compound & space group & case & theory & remark & highest Γ-point phonon frequency [1/cm] & observed \\
\hline
MnNiF4 & Cmmm & - & PET-OMat-S (machine-learned potential) & without LO-TO splitting & 484 & - \\
Hf1 N4 Nb1 Ta2 & P2/m & - & MACE-MPA-0 (machine-learned potential) & without LO-TO splitting & 504 & - \\
zinc-blende ZnS & - & sheared by +2.25% between the [001] and [110] axes & PET-MAD-S 1.6 (machine-learned potential) & without LO-TO splitting & 280 & unstrained ZnS (F-43m): highest zone-centre phonon = 277 cm⁻¹ (Raman scattering at room temperature) \\
wurtzite ZnO & P63mc & +0.5% uniaxial strain along [0001] & GGA-PBE & without LO-TO splitting & 510 & ZnO (P63mc): highest zone-centre phonon = 552 cm⁻¹ (the silent B1 mode, at 10 K, by inelastic neutron scattering, on a single crystal) \\
Au1 Co1 Sn8 & C222 & - & MACE-MPA-0 (machine-learned potential) & without LO-TO splitting & 178 & - \\
β-TaRu & - & - & GGA-PBEsol & without LO-TO splitting & 145 & - \\
Al4 Ni1 Pt1 & I422 & - & EAM (force field) & without LO-TO splitting & 284 & - \\
Pb1 Se1 & - & free-standing 2D crystal & r²SCAN & without LO-TO splitting & 181 & - \\
O8 Ti3 Zr1 & P2/m & - & MACE-MPA-0 (machine-learned potential) & without LO-TO splitting & 768 & - \\
Mg4 S1 Se3 & P-43m & - & GGA-PBEsol & without LO-TO splitting & 321 & - \\
Al1 In1 Sb2 & P3m1 & - & GGA-PBE & without LO-TO splitting & 296 & - \\
cubic TaC & - & - & GGA-PBE & without LO-TO splitting & 538 & - \\
Ag1 Cl3 Li2 & Immm & biaxially strained by +1.6% in the (100) plane & GGA-PBEsol & without LO-TO splitting & 278 & - \\
Ce2GdO3 & P-3m1 & - & GGA-PBEsol & without LO-TO splitting & 401 & - \\
2H-WSe2 & P63/mmc & +2.4% biaxial strain in the (0001) plane & PBE+D3(BJ) & without LO-TO splitting & 299 & unstrained WSe2 (P63/mmc): highest zone-centre phonon = 310 cm⁻¹ (resonant Raman scattering) \\
InGa2N3 & C222 & - & GFN1-xTB (tight binding) & without LO-TO splitting & 484 & - \\